{"formula": "zinc(II) selenide (ZnSe)", "sg": "Pmmn", "xc": "HSE06", "heat of formation [eV per atom]": -0.78, "experiment": "ZnSe (F-43m): formation enthalpy = -170.3 kJ/mol"}
{"formula": "3R-tungsten diselenide", "xc": "rev-vdW-DF2", "V/N [Å³/atom]": 20.6, "experiment": "WSe2 (P63/mmc): volume = 20.26 Å³/atom (diffraction)"}
{"formula": "CaIr2SiGe", "sg": "P4/nmm", "xc": "r2SCAN", "DOS near E_F (about ±0.4 eV) [states/eV per atom]": 0.411}
{"formula": "Be1 S2 Zn1", "sg": "Pna21", "case": "neutral point defect V_Be, 32-atom cell", "xc": "TASK", "remark": "doubtful: the moment doesn't fit the electron count, so bands are partly filled on this k-mesh", "total magnetic moment per cell [Bohr magnetons]": 1.871, "highest spin moment of any atom [Bohr magnetons]": 0.249}
{"formula": "Ge1 Pd1 Pt1", "sg": "P4/nmm", "case": "(100) facet, 7.7 Å film", "xc": "PBEsol", "DOS near E_F (about ±0.2 eV) [states/eV per atom]": 0.424}
{"formula": "Ge1 Hf4 Si3 V4", "sg": "Amm2", "xc": "PBEsol", "remark": "doubtful: it relaxed to a cell whose proportions differ from the given one's by over 8%", "V/N [Å³/atom]": 15.7}
{"formula": "In1 Pd2 Zn1", "sg": "P4/mmm", "case": "point defect Hg_In, 1 in 8", "xc": "r2SCAN+SOC", "DOS near E_F (about ±0.4 eV) [states/eV per atom]": 0.362}
{"formula": "GdSeO3Cl", "sg": "Pnma", "case": "(010) surface, 7.0 Å film", "xc": "HSE06", "remark": "doubtful: it includes the strain energy of another functional's geometry", "E_surf [J m⁻²]": 0.34}
{"formula": "Mg5 O8 Zn3", "sg": "P2/m", "case": "neutral point defect V_O (site 2 of 4), 32-atom cell", "xc": "B1WC", "calculated widest DOS gap near the Fermi level E_F [eV]": 2.905, "calculated HOMO-LUMO energy gap ΔE_HL [eV]": 2.905}
{"formula": "C1 N1 Sn2 Zr4", "sg": "P-3m1", "xc": "r2SCAN+SOC", "DOS near E_F (about ±0.4 eV) [states/eV per atom]": 0.392}
{"formula": "Mo1 Ta5", "sg": "P-3m1", "xc": "PBEsol", "bulk modulus B [GPa]": 218}
{"formula": "Ir2PdSi2", "sg": "P4/mbm", "case": "(100) surface, 7.0 Å film", "xc": "HSE06", "DOS near E_F (about ±0.2 eV) [states/eV per atom]": 0.354}
{"formula": "Ca1 Co1 Ga4", "sg": "Cmcm", "case": "point defect Ge_Ga (4-fold site), 12.5% Ge", "xc": "HSE06", "DOS near E_F (about ±0.4 eV) [states/eV per atom]": 0.331}
{"formula": "As1 Bi1 Ga4 P2", "sg": "P-42m", "xc": "r2SCAN", "V/N [Å³/atom]": 23.4}
{"formula": "Al1 Ga1 P1 Sb1", "sg": "P2/m", "case": "neutral point defect Ga_P, 32-atom cell, from the pure elements", "xc": "optB88-vdW", "remark": "doubtful: it includes the strain energy of another functional's geometry", "formation energy [eV]": 0.76}
{"formula": "Co5 Cr2 V1", "sg": "I4/mmm", "xc": "SevenNet-0 (machine-learned potential)", "heat of formation [eV per atom]": -0.02}